| Formula | Symmetry | System | Method | Remark | Result | experimental value |
|---|---|---|---|---|---|---|
| Ir₂InGa₂ | No. 127 | - | DFT-r2SCAN | - | EFG tensor eigenvalue V_zz for Ir -11.8 ×10²¹ V/m²; Ir-site field-gradient asymmetry parameter 0.84; magnitude of the Ir quadrupole coupling constant 234 MHz; highest nuclear quadrupole resonance frequency of iridium 130 MHz | - |
| AgCuHgGeSe4 | I-4 | - | r2SCAN+rVV10 | - | root-mean-square displacement of germanium along the c axis at 298 K 0.107 Å; rms displacement of Ge perpendicular to c at 298 K 0.105 Å; root-mean-square displacement of selenium along the c axis at 298 K 0.129 Å; rms displacement of Se perpendicular to c at 298 K 0.129 Å | - |
| CaVO₂ | No. 166 | - | r2SCAN + SOC | - | V orbital moment for magnetization along [−0.11 0.07 1] -0.025 μB; V orbital moment for magnetization along [0.50 1 0] -0.022 μB | - |
| BaGeTeO₆ | No. 149 | Oᵢ, at the chemical potential limit most favorable to the defect | r2SCAN with HSE06 band edges | - | defect formation energy ΔH_D,q (q = +2, E_F = E_V) -0.16 eV; defect formation energy ΔH_D,q (q = +1, E_F = E_V) 0.84 eV | - |
| Zn2GaV3O8 | R-3 | - | r2SCAN + SOC | - | anisotropy constant K -0.11 MJ/m³; MAE -0.034 meV per magnetic atom | - |
| Y₃IrGa₅ | No. 189 | - | DFT-r2SCAN | - | EFG tensor eigenvalue V_zz for Ir -4.91 ×10²¹ V/m²; Ir-site field-gradient asymmetry parameter 0.00; magnitude of the Ir quadrupole coupling constant 96.9 MHz; highest nuclear quadrupole resonance frequency of iridium 48.5 MHz | - |
| PaOBr | No. 10 | - | DFT-HSE06 | - | maximum absolute site-projected moment within Pa spheres 0.79 μB | - |
| La₄ZnN₂ | No. 63 | - | DFT-r2SCAN | - | distance to the convex hull 96 meV atom⁻¹; cohesive energy per atom 4.74 eV/atom; D(E_F) 0.64 per eV per atom; band-structure Sommerfeld coefficient γ_band 10.57 mJ/(mol K²); theoretical density 6.46 g/cm³ | - |
| LiInSiO₄ | No. 62 | 300 K | DFT-r2SCAN | - | mode-heat-capacity-weighted average anharmonic linewidth as a percentage of frequency 3.3 | - |
| C₁₂H₈AgF₆N₆P | No. 2 | - | r2SCAN+rVV10 shifted to the HSE06 gap | - | direct absorption coefficient at 589 nm 1.3 per μm | - |
| double perovskite Ba₂LuRuO₆ | - | - | r2SCAN + SOC | - | orbital moment μ_L of Ru for spins parallel to the c axis -0.022 μB; orbital moment μ_L of Ru for spins parallel to the a axis -0.020 μB | - |
| La₄IrTe₃ | No. 13 | 193Ir Mössbauer effect | r2SCAN+rVV10 | - | Mössbauer quadrupole splitting of iridium 5.57 mm/s; EFG tensor eigenvalue V_zz for Ir 36.0 ×10²¹ V/m²; Ir-site field-gradient asymmetry parameter 0.13 | - |
| Ca₃CoGa₃Ge₂ | No. 189 | - | DFT-r2SCAN | - | EFG tensor eigenvalue V_zz for Ge -17.2 ×10²¹ V/m²; Ge-site field-gradient asymmetry parameter 0.07; magnitude of the Ge quadrupole coupling constant 81.7 MHz; highest nuclear quadrupole resonance frequency of germanium 13.6 MHz | - |
| 6H SiC(0001)B/tetragonal SrAu₂O₄(100) junction | - | - | r2SCAN+rVV10 | - | interfacial work of separation 3.23 J m⁻²; shortest interatomic distance across the interface 1.58 Å | - |
| 2D heterostructure BiTeCl/MoTe₂ | - | - | r2SCAN+rVV10 with HSE06 band edges | unreliable, as it has next to no gap | E_c(top layer) - E_c(bottom layer) -2.066 eV | - |
| Cd₂(SO₄)(OH)₂ | No. 15 | cadmium-site vanadium | r2SCAN with HSE06 band edges | - | N_unpaired (q = +3) 0.00 | - |
| cubic ZnAl₂O₄(111) on an α-BiNbO₄(010) substrate | - | - | r2SCAN+rVV10 with HSE06 band edges | this method missed its lab check | E_v(film) - E_v(substrate) -0.19 eV | - |
| Cu₂GeSe₃ (copper germanium selenide) | No. 9 | - | GW (G₀W₀@HSE06) | - | calculated minimum direct energy gap 0.55 eV | band gap 0.81 eV (300 K, optical absorption edge) |
| Ni3PdSi4 | P21/m | neutral Pd vacancy, Pd-rich | DFT-r2SCAN | - | formation energy before geometry optimization 2.69 eV | - |
| CaPd2Pt3 | P6/mmm | - | DFT-r2SCAN | - | magnitude of the Pd quadrupole coupling constant 39.8 MHz; highest nuclear quadrupole resonance frequency of palladium 11.9 MHz; EFG tensor eigenvalue V_zz for Pt -11.8 ×10²¹ V/m²; Pt-site field-gradient asymmetry parameter 0.75 | - |
| Ca4AgAuN | Cmcm | 197Au Mössbauer spectrum | DFT-r2SCAN | - | Mössbauer quadrupole splitting of gold 0.71 mm/s; EFG tensor eigenvalue V_zz for Au 6.67 ×10²¹ V/m²; Au-site field-gradient asymmetry parameter 0.13 | - |
| Fe₃InGe₂ | No. 191 | - | r2SCAN + SOC | - | orbital moment μ_L of Fe for spins parallel to the c axis 0.064 μB; orbital moment μ_L of In for spins parallel to the c axis -0.002 μB; orbital moment μ_L of Fe for spins parallel to the a axis 0.057 μB; orbital moment μ_L of In for spins parallel to the a axis -0.007 μB | - |
| SrCaHgP₂ | No. 36 | - | r2SCAN+rVV10 | - | EFG tensor eigenvalue V_zz for Hg 21.2 ×10²¹ V/m²; Hg-site field-gradient asymmetry parameter 0.34; magnitude of the Hg quadrupole coupling constant 199 MHz; highest nuclear quadrupole resonance frequency of mercury 101 MHz | - |
| CsIrO₄ | No. 88 | - | DFT-r2SCAN | - | EFG tensor eigenvalue V_zz for Ir 2.45 ×10²¹ V/m²; Ir-site field-gradient asymmetry parameter 0.02 | - |